| crystal | symmetry | system | expt. | functional | remark | highest-frequency Γ mode without LO–TO splitting [cm⁻¹] |
|---|---|---|---|---|---|---|
| rock-salt InN | Fm3̄m, cubic | biaxially strained by +2.4% in the (001) plane, cell otherwise fixed | InN (F-43m): highest zone-centre phonon 457 cm⁻¹ (film, Raman scattering) | MACE-MPA-0 (machine-learned potential) | without LO-TO splitting | 217 |
| PbHgS2 | R-3m | at 6 GPa | - | PET-OMAD-S (machine-learned potential) | without LO-TO splitting | 250 |
| Cu2AgAl | Fm-3m | - | - | MACE-MPA-0 (machine-learned potential) | without LO-TO splitting | 229 |
| N₃NbTaTi | Imm2, orthorhombic | - | - | PET-OMat-S (machine-learned potential) | without LO-TO splitting | 565 |
| CuPt-ordered GaInSb₂ | R3m, rhombohedral | biaxial ε_∥ = -2.25%, (0001) plane | - | DFT-PBE | without LO-TO splitting | 201 |
| GeS | - | atomically thin sheet, +0.75% uniaxial strain along the shortest lattice vector | - | DFT-PBE | without LO-TO splitting | 332 |
| FeMo₇ | Im3̄m, cubic | - | - | EAM (force field) | without LO-TO splitting | 300 |
| FeP₂ | Pnnm, orthorhombic | lattice parameters set to FeAs₂ values | - | DFT (r2SCAN) | without LO-TO splitting | 382 |
| Si₃Sn | P3m1, trigonal | lattice parameters set to GeSi₃ values | - | DFT (LDA) | without LO-TO splitting | 528 |
| GePb | F4̄3m, cubic | - | - | DFT (LDA) | without LO-TO splitting | 184 |
| hexagonal diamond Si | - | - | highest zone-centre phonon 516 cm⁻¹ (4-layer polytype, powder, Raman at room temperature) | PW91 | without LO-TO splitting | 498 |
| HLuO2 | Pmn21 | - | - | DFT (r2SCAN) | without LO-TO splitting | 3071 |
| C₃GeSi₃Sn | P3m1, trigonal | - | - | PET-OMat-S (machine-learned potential) | without LO-TO splitting | 786 |
| Hg5STe4 | R3m | - | - | Stillinger-Weber (force field) | without LO-TO splitting | 312 |
| AsGa | - | ε_[001] = -3%, uniaxial | unstrained AsGa (F-43m): highest zone-centre phonon 267.5 cm⁻¹ (zone-centre TO phonon) | DFT-PBE | without LO-TO splitting | 261 |
| Ge₇Si | Pmm2, orthorhombic | biaxial ε_∥ = -3%, (100) plane | - | DFT-PBEsol | without LO-TO splitting | 405 |